{"compound": "Ta3Os3Be2Si", "space_group": "P-62m, #189", "method": "r2SCAN", "cell volume per atom [Å³/atom]": 13}
{"compound": "Mn2RhPt", "space_group": "P4/mmm", "method": "PBE", "cell volume per atom [Å³/atom]": 14}
{"compound": "Fe2O3", "space_group": "P-1", "method": "r2SCAN", "cell volume per atom [Å³/atom]": 11, "measured": "Fe2O3 (R-3c): volume 10.09 Å³/atom (diffraction)"}
{"compound": "CeMgF6", "space_group": "P42/m", "method": "r2SCAN+U", "cell volume per atom [Å³/atom]": 12}